Q: What does HSE06@PBE give for CaMg2Sb2 in P-3m1 (pressurized to 3 GPa)?
A: The computed smallest direct gap is 2.032 eV.

Task: estimate the GGA-PBEsol result for Be2MgN2 in P-3m1 (-0.5% [0001] uniaxial strain).
Answer: computed smallest direct gap 5.052 eV

Q: What does GW (G0W0@PBE) give for AlB2N3 in I-4m2?
A: The computed smallest direct gap is 5.109 eV.

Task: estimate the GGA-PBEsol result for zinc-blende boron phosphide (pressurized to 4 GPa).
Answer: computed smallest direct gap 3.409 eV
In experiments on BP (F-43m), the smallest direct gap is 4.25 eV (film, photo- and electroreflectance).

Q: What does GW (G0W0@LDA) give for antifluorite lithium selenide?
A: The computed smallest direct gap is 4.992 eV.

Task: estimate the PBE+D3 result for cubic boron arsenide (-1.2% (001) biaxial strain).
Answer: computed smallest direct gap 3.193 eV
In the lab, unstrained BAs (F-43m) shows a smallest direct gap of 4.12 eV (298 K, ellipsometry).

Task: estimate the WC result for BGaPSb in P3m1.
Answer: computed smallest direct gap 0.801 eV

Q: What does r²SCAN give for cubic aluminum phosphide (-1% (001) biaxial strain)?
A: The computed smallest direct gap is 3.999 eV.
Experiment gives unstrained AlP (F-43m) a smallest direct gap of 3.62 eV.

Q: What does HSEsol give for BeS2Zn in P-4m2 (ε = -3.6% along [100], all other strain components zero)?
A: The computed smallest direct gap is 3.823 eV.

Task: estimate the HSE result for InP (indium phosphide) (ε = +1.5% along [001], all other strain components zero).
Answer: computed smallest direct gap 1.165 eV
Measurements on unstrained InP (sphalerite, F-43m) find a band gap of 1.35 eV (at Γ).

Q: What does B3LYP give for half-Heusler titanium cobalt antimonide (pressurized to 2 GPa)?
A: The computed smallest direct gap is 3.016 eV.

Task: estimate the HSE03 result for CdTe (cadmium telluride) (pressurized to 3 GPa).
Answer: computed smallest direct gap 1.486 eV
Experiment gives CdTe (β, F-43m) at ambient pressure a band gap of 1.44 eV (300 K).

Task: estimate the HSE06@PBE result for ZnO (zinc oxide) (-2.4% (0001) biaxial strain).
Answer: computed smallest direct gap 2.557 eV
In experiments on unstrained ZnO (wurtzite, P63mc), the band gap is 3.37 eV.

Task: estimate the r²SCAN result for ordered Ga0.5In0.5As in I-42d.
Answer: computed smallest direct gap 0.461 eV
In experiments on Ga0.5In0.5As (alloy, F-43m), the band gap is 0.72 eV (polycrystal, 300 K, direct, n = 5e16 to 2.5e18 cm-3, photoconductivity).

Task: estimate the HSE result for BiNaSe2 in R-3m.
Answer: computed smallest direct gap 1.884 eV

Task: estimate the LDA result for defect chalcopyrite cadmium thiogallate (pressurized to 1.5 GPa).
Answer: computed smallest direct gap 2.179 eV
In experiments on CdGa2S4 (thiogallate, I-4) at ambient pressure, the smallest direct gap is 3.25 eV (300 K, forbidden transition, optical).

Q: What does HSE06@PBE give for InAlP2 in P-4m2 (on the lattice of GaAlP2)?
A: The computed smallest direct gap is 2.448 eV.
When Al0.5In0.5P (alloy, F-43m) is measured, the smallest direct gap is 2.69 eV (film, 5 K).

Task: estimate the HSE03 result for 2H-zinc sulfide (+0.8% (0001) biaxial strain).
Answer: computed smallest direct gap 3.306 eV
Experimentally, unstrained ZnS (2H, P63mc) has a band gap of 3.91 eV (2 K, gap at Gamma).

Task: estimate the GW (G0W0@PBEsol) result for ScAlN2 in P-4m2.
Answer: computed smallest direct gap 4.234 eV

Task: estimate the GGA-PBE result for alpha-aluminum fluoride (in the GaF3 lattice).
Answer: computed smallest direct gap 6.966 eV
As measured, unstrained AlF3 (R-3c) has a band gap of 11.0 eV (approximate value).

Task: estimate the GW (G0W0@PBE) result for CaO (calcium oxide).
Answer: computed smallest direct gap 6.391 eV
Experiment gives CaO (Fm-3m) a smallest direct gap of 6.88 eV (NaCl type, single crystal, 2 K, direct gap at X point).

Q: What does r²SCAN give for CaMoO4 (calcium molybdate) in I4_1/amd?
A: The computed smallest direct gap is 4.099 eV.
In the lab, CaMoO4 (tetragonal scheelite, I41/a) shows a band gap of 4.5 eV (single crystal, optical absorption).

Task: estimate the mBJ result for PtRb2Se2 in Immm.
Answer: computed smallest direct gap 2.152 eV

Q: What does GGA-PBEsol give for CuAu-ordered GaP0.5As0.5?
A: The computed smallest direct gap is 1.038 eV.
Measurements on GaP0.5As0.5 (alloy, F-43m) find a smallest direct gap of 2.04 eV (polycrystal, 1e+17 carriers per cm³, 300 K, electroreflectance).

Q: What does GGA-PBEsol give for Al3N2P in I-4m2 (remark: doubtful: the gap is so narrow that the bands may be crossed or inverted)?
A: The computed smallest direct gap is 0.574 eV.

Task: estimate the GW (G0W0@PBEsol) result for rock-salt BaSe in Fm-3m.
Answer: computed smallest direct gap 3.395 eV
In the lab, it shows a smallest direct gap of 3.66 eV (NaCl structure, 2 K, at X).

Task: estimate the GW (G0W0@PBE) result for CaF2 (calcium fluoride) in Fm-3m.
Answer: computed smallest direct gap 10.90 eV
In experiments on it, the smallest direct gap is 11.7 eV (fluorite, single crystal, Γ15-Γ1 interband transition, above exciton peak, reflection spectra).

Task: estimate the PBE+D4 result for rock-salt NaBr in Fm-3m (at 2 GPa).
Answer: computed smallest direct gap 4.367 eV
As measured, NaBr (Fm-3m) at ambient pressure has an optical gap of 6.7 eV (lowest absorption peak).

Task: estimate the r²SCAN result for KTaO3 (potassium tantalate) in Pm-3m (-1.5% [001] uniaxial strain).
Answer: computed smallest direct gap 3.230 eV
In the lab, unstrained KTaO3 (Pm-3m) shows a smallest direct gap of 4.35 eV (single crystal, spectroscopic ellipsometry).

Q: What does GW (G0W0@PBEsol) give for InBN2 in P-4m2 (+1% biaxial strain in the (001) plane, other dimensions held)?
A: The computed smallest direct gap is 1.582 eV.

Task: estimate the LDA result for N2ScY in R3m (in the ScInN2 lattice).
Answer: computed smallest direct gap 2.129 eV

Q: What does GLLB-SC give for HfPtSi in F-43m (+1.2% (001) biaxial strain)?
A: The computed smallest direct gap is 2.468 eV.